{"formula": "CsGaS₂", "sg": "R-3m", "case": "at the lattice parameters of CsScS₂", "xc": "DD-PBE0", "computed Eg [eV]": 2.42}
{"formula": "CaPb4Se2S3", "sg": "C2/m", "xc": "HISS", "computed Eg [eV]": 1.67}
{"formula": "Ba₂Cd₂As₂O", "sg": "I4/mmm", "case": "at the lattice parameters of Ba₂Mg₂As₂O", "xc": "LDA", "computed Eg [eV]": 0.00}
{"formula": "ZrSi₂C₃", "sg": "Imm2", "case": "ε_[010] = -3%, uniaxial", "xc": "vdW-DF", "computed Eg [eV]": 0.74}
{"formula": "ordered InGaS₂.₅Se₀.₅", "sg": "C2", "case": "ε_[100] = -3%, uniaxial", "xc": "HSE06", "computed Eg [eV]": 1.06}
{"formula": "In₄CN₂O", "sg": "I-42m", "xc": "BEEF-vdW", "computed Eg [eV]": 0.00}
{"formula": "CdSe", "sg": "P42/mnm", "measured": "CdSe (hexagonal (α)): band gap = 1.7 eV (direct)", "xc": "vdW-DF3-opt2", "computed Eg [eV]": 0.63}
{"formula": "La₃TaO₇", "sg": "C222₁", "measured": "La3TaO7 (orthorhombic weberite, Cmcm): band gap = 4.6 eV", "xc": "HSE06", "computed Eg [eV]": 5.29}
{"formula": "zinc-blende AlAs", "case": "ε_biax = +1% in the (111) plane, all other strains zero", "measured": "unstrained AlAs (F-43m): band gap = 2.16 eV (approximate)", "xc": "DD-r2SCANH", "computed Eg [eV]": 2.26}
{"formula": "YZrIr₂Al", "sg": "I-4m2", "case": "ε_[001] = +1.2%, uniaxial", "xc": "HSE06", "computed Eg [eV]": 0.00}
{"formula": "Co2ZnSn", "sg": "Fm-3m", "case": "+2.4% biaxial strain in the (110) plane, other dimensions held", "xc": "HSE06", "computed Eg [eV]": 0.00}
{"formula": "LuAgSSe", "sg": "R-3m", "case": "-1.5% (11-20) biaxial strain", "xc": "HSE06", "computed Eg [eV]": 2.30}
{"formula": "BaCu₄As₂", "sg": "Cmmm", "xc": "HSE06", "computed Eg [eV]": 0.00}
{"formula": "RuCuAl", "sg": "P4/nmm", "case": "at the lattice parameters of FeCuAl", "xc": "optB88-vdW", "computed Eg [eV]": 0.00}
{"formula": "ScMo2Al4", "sg": "I4/mmm", "xc": "HSE06", "computed Eg [eV]": 0.00}
{"formula": "Al₂BPAs₂", "sg": "P3m1", "case": "-0.5% (0001) biaxial strain", "xc": "LDA", "computed Eg [eV]": 0.42}
{"formula": "ordered CsMgAuSe₀.₅S₁.₅", "sg": "Cm", "xc": "PBE0", "computed Eg [eV]": 3.74}
{"formula": "BaPbSO6", "sg": "P312", "xc": "HSE06", "computed Eg [eV]": 3.14}
{"formula": "YCuOTe", "sg": "P4/nmm", "xc": "B1WC", "computed Eg [eV]": 2.23}
{"formula": "Sn₃SeS₅", "sg": "R3", "xc": "HSE06+D3(BJ)", "computed Eg [eV]": 1.97}
{"formula": "galena (PbS)", "case": "ε_[110] = +0.5%, uniaxial", "measured": "unstrained PbS (Fm-3m): band gap = 0.42 eV (300 K)", "xc": "HSE06", "computed Eg [eV]": 0.83}
{"formula": "cubic SrFeO₃", "case": "-1.5% (110) biaxial strain", "measured": "SrFeO3 (Pm-3m): band gap = 0.0 eV (film, ellipsometry)", "xc": "PBEsol+DMFT", "computed Eg [eV]": 0.00}
{"formula": "RbCdInBr₆", "sg": "P312", "case": "at the lattice parameters of RbCdInCl₆", "xc": "HSE06", "computed Eg [eV]": 4.00}
{"formula": "KScO₂", "sg": "P6₃/mmc", "case": "at the lattice parameters of KLuO₂", "xc": "HSE06", "computed Eg [eV]": 5.35}